| Compound | Symmetry | System | Functional | Remark | Result | observed |
|---|---|---|---|---|---|---|
| CrAg4 | P-1 | - | GGA-PBEsol | - | DOS near EF (about ±0.4 eV) 0.449 states/eV per atom; maximum local spin moment 3.670 μ_B | - |
| IrI3 | P-31m | - | HSE | - | calculated min. direct gap 2.342 eV | - |
| C6H6N2O4S | Cc | at 3 GPa | HSE06+D3 | - | lattice parameter a 7.156 angstrom; unit cell dimension b 13.92 angstrom; lattice constant c 6.837 angstrom; volumetric mass density 1.975 g/cm3; mean nearest-neighbor separation 1.178 angstrom; shortest C nearest-neighbour distance 1.077 angstrom | - |
| Rb2MoBr5I | I4mm | - | DFT-LDA | - | magnetic moment per atom 0.22 μB per atom | - |
| Au2CuGa | P4/mmm | - | HSE | - | formation energy from the elements -0.14 eV per atom | - |
| Ca2HfTiO6 | I4/m | at 6 GPa | WC | - | calculated min. direct gap 3.035 eV | - |
| CdBe4S2Se3 | Imm2 | - | HSE | doubtful | harmonic mean of the directional hole effective masses 0.556 m_0 | - |
| SrCaMg4O6 | C2/m | +1.5% biaxial strain in the (001) plane | GGA-PBEsol | - | calculated energy band gap 3.17 eV | - |
| Sb2AsBi | I-42d | - | r2SCAN+rVV10 | doubtful | DOS near EF (about ±0.2 eV) 0.576 states/eV per atom | - |
| VTe | Cmcm | (001) plane strained biaxially by +2%, remaining dimensions unchanged | MACE-MPA-0+D3(BJ) (machine-learned potential) | - | energy difference ΔE with respect to the unstrained lattice 8.245 meV/atom; ⟨σ∥⟩ (tension positive) 3.096 GPa | - |
| rutile MgF2 | P4_2/mnm | - | optB88-vdW | - | V/N 11.3 Å3/atom | volume = 10.73 Å³/atom (diffraction) |
| Ge2Si3 | Imma | +2% biaxial strain in the (010) plane | Tersoff (force field) | - | energy difference ΔE with respect to the unstrained lattice 9.683 meV/atom; ⟨σ∥⟩ (tension positive) 3.579 GPa | - |
| Ta2Mn2FeAl | Cmcm | - | GGA-PBEsol | - | volumetric mass density 11.57 g/cm3; mean nearest-neighbor separation 2.494 angstrom; lattice parameter a 4.802 angstrom; unit cell dimension b 8.398 angstrom; lattice constant c 7.894 angstrom; mean bond length between the Ta site and its 16 nearest neighbours 2.858 angstrom | - |
| LaZrAgN | Cmcm | - | OFR2 | doubtful: it includes the strain energy of another functional's geometry | formation energy from the elements -1.06 eV per atom | - |
| Y4PSb3 | Cmmm | - | r²SCAN | - | volumetric mass density 5.553 g/cm3; mean nearest-neighbor separation 2.991 angstrom; lattice parameter a 8.627 angstrom; unit cell dimension b 12.17 angstrom; lattice constant c 4.285 angstrom; mean bond length between the P site and its 6 nearest neighbours 2.943 angstrom | - |
| Ti3Si4C7 | R3m | ε_biax = +0.8% in the (0001) plane | HSE | - | calculated min. direct gap 1.998 eV | - |
| CaAlNO | Pca2_1 | - | mBJ | - | calculated min. direct gap 4.387 eV | - |
| NiZnC6N6 | Fm-3m | - | SG4 | - | bulk modulus B 56 GPa | - |
| NiAs-type MoN | - | - | PET-MAD-S 1.6 (machine-learned potential) | - | V/N 10.0 Å3/atom | MoN (P63mc): volume = 10.01 Å³/atom (diffraction) |
| Sc5SbTe4 | Immm | constrained to the Sc5AsTe4 lattice | GGA-PBEsol | - | DOS near EF (about ±0.2 eV) 0.596 states/eV per atom | - |
| MgRhF6 | P3 | - | SevenNet-0 (machine-learned potential) | - | V/N 13.7 Å3/atom | - |
| BaMg2Si2O7 | C2/c | -2% uniaxial strain along [100] | GGA-PBEsol | doubtful | harmonic mean of the directional hole effective masses 5.882 m_0 | - |
| ε-Ti2N | P42/mnm | -4.5% uniaxial strain along [001] | r²SCAN | - | strain averaged over the two transverse directions 0.946 % | - |
| Fe2Co5Ni | I4/mmm | - | GGA-PBEsol | - | V/N 10.6 Å3/atom | - |